Computed values

- ZrSnO3 [R-3]: r2SCAN meta-GGA shear elastic modulus 20 GPa, Young's modulus E 48 GPa
- Ti2(CN2)N2 [Immm]: r2SCAN meta-GGA ΔH_f -1.1 eV/atom
- Sr3In8SiI32 [C2/m]: optB86b-vdW density 4.56 g/cm³, energy above the convex hull of competing phases 48 meV per atom
- NiIr7 [Fm-3m]: r2SCAN meta-GGA average volume per atom 14 Å^3/atom
- Ba8Zr3Ta4O24 [R-3m]: HSE06 hybrid DFT calculated band gap E_g 4.4 eV
- Cu3O2(O2) [P-1], (001)-oriented surface: r2SCAN+U+rVV10 E_vac − E_VBM 6.6 eV
- Mg14Zn15Al2Si29P60 [I-4]: LAK density 2.77 g/cm³, energy above the convex hull of competing phases 15 meV per atom
- GeSi9 [Pbam], treated as non-magnetic: HSE06 hybrid DFT calculated direct gap E_g^dir 1.39 eV, density 2.62 g/cm³
- Ta7Ni18Pd3 [P2_1/m]: r2SCAN meta-GGA average volume per atom 13 Å^3/atom
- Si5O4Se6 [I-4]: GGA-PBEsol fixed-lattice dE_g/dT near 300 K -1.053 meV/K, clamped-ion dielectric permittivity within GGA-PBEsol 3.10, ε_static at the PBEsol level 3.9, average polar phonon energy (PBEsol) 73 meV
- YZrOs4 [P6_3mc], (20-23)-oriented surface: r2SCAN meta-GGA surface energy per unit area 2.6 J/m^2
- Ba9Nb7F53 [P1]: r2SCAN meta-GGA shear elastic modulus 20 GPa, Young's modulus E 52 GPa
- CaSc2Te4 [Pnma]: r2SCAN meta-GGA average volume per atom 30 Å^3/atom
- CeBi8Fe7(BO3)16 [P-1]: r2SCAN+U (remark: the magnetic order is undecided) total magnetic moment per atom 0.1 Bohr magnetons per atom
- fluorite HfO2: HSE06 hybrid DFT average volume per atom 11 Å^3/atom; vs expt.: volume 11.15 Å³/atom (diffraction)
- alpha-Al2O3 [R-3c]: r2SCAN meta-GGA ΔH_f -3.3 eV/atom; vs expt.: formation enthalpy -399 kcal/mol (α, 298 K)